Simulation summary

When hcp Zn [P63/mmc] (+2% uniaxial strain along [0001]) is calculated with r2SCAN (remark: doubtful), the ⟨vF⟩ is 14.98 10⁵ m/s and the strain energy Es is 2.550 meV/atom.

We ran PET-OMat-S (machine-learned potential) on ZrVC2 [C2/m] (+1.6% uniaxial strain along [100]) and found that its strain energy Es is 2.945 meV/atom and its uniaxial stress (+ tensile, − compressive) is 5.309 GPa.

We ran PBE on rock-salt zirconium(III) nitride [Fm-3m] and found that its electronic density of states near the Fermi level (within about 0.2 eV) is 0.335 states/eV per atom and its ⟨vF⟩ is 10.18 10⁵ m/s.

We ran LDA on Y2HfSiO7 [Cm] (+1% uniaxial strain along [001], other dimensions held) and found that its ⟨dNN⟩ is 1.843 Å, its shortest Si–neighbor distance in the first coordination shell is 1.632 Å and its longest Si bond length in the first coordination shell is 1.672 Å.

We ran r2SCAN on WGeO4 [Pnna] and found that its V/N is 13.2 Å^3/atom.

We ran WC on L12 PtNi3 [Pm-3m] and found that its V/N is 11.7 Å^3/atom.

When a 2D sheet of In6Se5S is calculated with PBE (remark: doubtful), the direction-averaged hole mass mh (harmonic mean) is 5.241 m₀.

We ran PBEsol on WMoO6 [P4mm] (at 6 GPa) (remark: doubtful) and found that its shortest O–neighbor distance in the first coordination shell is 1.718 Å.

We ran r2SCAN on K4CaNi3F12 [Cmmm] and found that its largest local magnetic moment (spin contribution) is 1.770 Bohr magnetons.

We ran SCAN on Pd [Fm-3m] and found that its electronic density of states near the Fermi level (within about 0.2 eV) is 2.037 states/eV per atom and its ⟨vF⟩ is 2.944 10⁵ m/s.

When NaAg2SbS4 [I-42m] (at 4 GPa) is calculated with HSE06@PBE, the calculated minimum direct energy gap is 1.728 eV.

We ran HSE06@PBE on In6P5As [C222] (-1.2% biaxial strain in the (001) plane) and found that its calculated band gap is 1.07 eV.

We ran PBEsol on Hf2NbN3 [P-3m1] and found that its calculated band gap is 0.00 eV.

When L10 NiFe [P4/mmm] (+0.8% uniaxial strain along [001]) is calculated with PBEsol, the softest optical mode frequency at q = 0 (negative if unstable) is 208.7 cm-1.

We ran PW91 on Cu3Bi [Fm-3m] and found that its electronic density of states near the Fermi level (within about 0.2 eV) is 0.339 states/eV per atom and its ⟨vF⟩ is 7.888 10⁵ m/s.

When L12 TaIr3 is calculated with revPBE, the c44 is 247.7 GPa, the νH is 0.232, the longitudinal acoustic velocity (polycrystalline average) is 5.340 km/s, the polycrystalline shear wave velocity is 3.155 km/s and the θD from the mean sound velocity is 419.9 K.

When LiBiSeTe [Pmn21] (+2% uniaxial strain along [001]) is calculated with optB88-vdW, the calculated band gap is 0.90 eV.

We ran MACE-MPA-0 (machine-learned potential) on tantalum trialuminide [I4/mmm] (on the lattice of VAl3) and found that its c44 is 168.8 GPa, its νH is 0.224, its longitudinal acoustic velocity (polycrystalline average) is 7.216 km/s, its polycrystalline shear wave velocity is 4.304 km/s and its θD from the mean sound velocity is 585.3 K.

When GaB2As3 [P3m1] is calculated with PBE0, the calculated minimum direct energy gap is 2.002 eV.

We ran PBE on InAlP2 [P3m1] and found that its direction-averaged hole mass mh (harmonic mean) is 0.290 m₀.

When Ca2BiTaO6 [P4/mmm] (at 12 GPa) is calculated with r2SCAN, the electronic density of states near the Fermi level (within about 0.2 eV) is 0.126 states/eV per atom.

When W5Ge3Si7 [Fmm2] (-2% uniaxial strain along [100]) is calculated with PET-MAD-S 1.6 (machine-learned potential), the strain energy Es is 7.539 meV/atom and the uniaxial stress (+ tensile, − compressive) is -8.888 GPa.

We ran HSE06@PBE on α-caesium lead iodide [Pm-3m] and found that its calculated band gap is 1.72 eV.

When HfTiMo2CN3 [P3m1] (+3.6% uniaxial strain along [1-100], other dimensions held) is calculated with PBE, the electronic density of states near the Fermi level (within about 0.2 eV) is 0.699 states/eV per atom, the strain energy Es is 17.36 meV/atom and the uniaxial stress (+ tensile, − compressive) is 14.53 GPa.

We ran PBEsol on Ag [Fm-3m] and found that its V/N is 16.8 Å^3/atom. In experiments on it, the volume is 17.06 Å³/atom (diffraction).

We ran HSE06@PBE on rubidium aluminate [Fd-3m] (-1.6% biaxial strain in the (111) plane) and found that its calculated minimum direct energy gap is 5.114 eV.

When zinc-blende SiGe [F-43m] (-0.8% biaxial strain in the (110) plane) is calculated with WC, the V/N is 21.2 Å^3/atom.

We ran AM05 on In3Al2Sb5 [I-4m2] (remark: doubtful: the gap is so narrow that the bands may be inverted) and found that its me* is 0.02 m₀.

When Pd3Ir3GeSi2 [P-6] is calculated with PBEsol, the calculated density is 13.27 g/cc, the ⟨dNN⟩ is 2.441 Å, the a is 6.343 Å, the length of lattice vector c is 3.680 Å and the Ir-site bond length averaged over the 4 nearest neighbours is 2.426 Å.

We ran PBE+U on α-VSO5 [P4/n] (spins alternating (100) planes) (remark: doubtful: it includes the strain energy of another functional's geometry) and found that its ΔE with respect to the FM-initialized state is -1.17 meV per V atom.

When L12 NbRu3 [Pm-3m] (at 7.5 GPa) is calculated with PBEsol, the a is 3.818 Å, the calculated density is 11.82 g/cc and the ⟨dNN⟩ is 2.700 Å.

When wurtzite gallium mononitride [P63mc] (at 10 GPa) is calculated with SevenNet-0 (machine-learned potential), the softest optical mode frequency at q = 0 (negative if unstable) is 133.2 cm-1.